First-principles data

Calculations on CaLuAl4Ge4 (space group P2/m) with WC yield a density of states within about 0.2 eV of the Fermi level of 0.203 states/eV per atom.
With DFT (PBEsol), we obtain for Na6GeSe (space group P-6m2) a density of states within about 0.2 eV of the Fermi level of 0.277 states/eV per atom.
Calculations on CaZn5 (space group P6/mmm) with DFT-LDA yield a density of states within about 0.2 eV of the Fermi level of 0.320 states/eV per atom.
With DFT (PBE), we obtain for Sn2PbSi (space group R3m) (same cell size and shape as Sn2GeSi) a density of states within about 0.2 eV of the Fermi level of 0.134 states/eV per atom.
Calculations on NiB (space group Cmcm) (+1.5% uniaxial strain along [001]) with r2SCAN+rVV10 yield a density of states within about 0.2 eV of the Fermi level of 0.264 states/eV per atom, a mean Fermi velocity of 5.230 10⁵ m/s, an energy relative to the unstrained cell of 1.617 meV/atom and a uniaxial stress, positive in tension of 4.497 GPa.
With PBE+D3(BJ), we obtain for tetragonal SnO ((001) plane strained biaxially by -2.25%, remaining dimensions unchanged) a density of states within about 0.2 eV of the Fermi level of 0.069 states/eV per atom, an energy relative to the unstrained cell of 9.986 meV/atom and a mean in-plane stress, positive in tension of -4.214 GPa.
Calculations on Ru6CN2 (space group P312) with r2SCAN meta-GGA yield a density of states within about 0.2 eV of the Fermi level of 0.918 states/eV per atom.
Experiment gives FePt (P4/mmm) an ordered moment of 2.8 μB (for Fe). Calculations on FePt (space group Pm-3m) with WC (remark: not the ground state) yield a density of states within about 0.2 eV of the Fermi level of 1.353 states/eV per atom, a mean Fermi velocity of 3.105 10⁵ m/s, a spin polarisation near the Fermi level of -81.75 % and a largest spin moment on one atom of 3.036 μB.
With DFT (PBEsol), we obtain for BaAg2As2 (space group I4/mmm) (+1.5% [100] uniaxial strain) a density of states within about 0.2 eV of the Fermi level of 0.402 states/eV per atom, an energy relative to the unstrained cell of 1.192 meV/atom and a uniaxial stress, positive in tension of 1.132 GPa.
With r2SCAN meta-GGA, we obtain for PtIn2 (space group Fm-3m) (at 4 gigapascals) a density of states within about 0.2 eV of the Fermi level of 0.354 states/eV per atom and a mean Fermi velocity of 12.15 10⁵ m/s.
Calculations on LiMg7 (space group P-6m2) with r2SCAN meta-GGA yield a density of states within about 0.2 eV of the Fermi level of 0.345 states/eV per atom.
With DFT (PBE), we obtain for CoIr2Si6 (space group P-3m1) (uniaxial [1-100] strain of +2%, laterally clamped) a density of states within about 0.2 eV of the Fermi level of 0.342 states/eV per atom, an energy relative to the unstrained cell of 4.252 meV/atom and a uniaxial stress, positive in tension of 4.579 GPa.
Calculations on TiNbAlC (space group P-6m2) (+2% [0001] uniaxial strain) with r2SCAN meta-GGA yield a density of states within about 0.2 eV of the Fermi level of 0.331 states/eV per atom.
Calculations on TaWC2 (space group C2/m) ((001) plane strained biaxially by -2.25%) with WC yield a density of states within about 0.2 eV of the Fermi level of 0.357 states/eV per atom.
With r2SCAN meta-GGA, we obtain for TaNbC2 (space group P4/mmm) a density of states within about 0.2 eV of the Fermi level of 0.320 states/eV per atom and a mean Fermi velocity of 9.104 10⁵ m/s.
With r2SCAN meta-GGA, we obtain for TaReS3Te (space group P3m1) a density of states within about 0.2 eV of the Fermi level of 0.854 states/eV per atom.